Simulation summary

formula & space group & system & observed & theory & remark & heat of formation [eV per atom] \\
\hline
monoclinic Cu$_2$FrHgS$_2$ & #12 & - & - & HSE06 & doubtful: it includes the strain energy of another functional's geometry & -0.41 \\
trigonal SeTe$_5$Ti$_2$Zr & #156 & - & - & r²SCAN+D3(BJ) & - & -0.97 \\
trigonal As$_2$CoRh & #164 & - & - & HSE06 & - & -0.34 \\
monoclinic Na$_3$SiTe$_3$ & #12 & - & - & SevenNet-0 (machine-learned potential) & - & -0.70 \\
tetragonal Al$_3$NbRu$_2$ & #123 & - & - & r²SCAN & - & -0.62 \\
orthorhombic ordered SnS$_{0.5}$Se$_{1.5}$ & #31 & - & - & r²SCAN & doubtful: it includes the strain energy of another functional's geometry & -0.45 \\
trigonal HfNbTe$_4$ & #164 & - & - & PET-OMat-S (machine-learned potential) & doubtful: it includes the strain energy of another functional's geometry & -0.61 \\
trigonal Hf$_5$W$_4$ & #164 & - & - & PBEsol & - & 0.11 \\
monoclinic Ag$_2$AuPdSn$_6$ & #3 & - & - & optB86b-vdW & doubtful: it includes the strain energy of another functional's geometry & -0.08 \\
orthorhombic NiO$_2$Sb & #20 & ferromagnetic order & - & PBEsol & - & -0.89 \\
rhombohedral Ca$_2$Rh$_3$Zn & #166 & - & - & PBEsol & - & -0.43 \\
Pt2Al3 & P-3m1 & - & formation enthalpy -475 kJ/mol, or -0.9846 eV/atom (quoted from the de Boer and Pretorius compilations) & WC & doubtful: it includes the strain energy of another functional's geometry & -1.02 \\
Au2ZnGeS4 & Pmn21 & - & - & SCAN & doubtful: it includes the strain energy of another functional's geometry & -0.32 \\
trigonal Cl$_6$FeKLa & #149 & - & - & r²SCAN & - & -2.03 \\
triclinic AuF$_5$Pb & #2 & - & - & rVV10 & doubtful: it includes the strain energy of another functional's geometry & -1.68 \\
SrCu3V4O12 & C2/m & - & - & PBE+U & - & -2.09 \\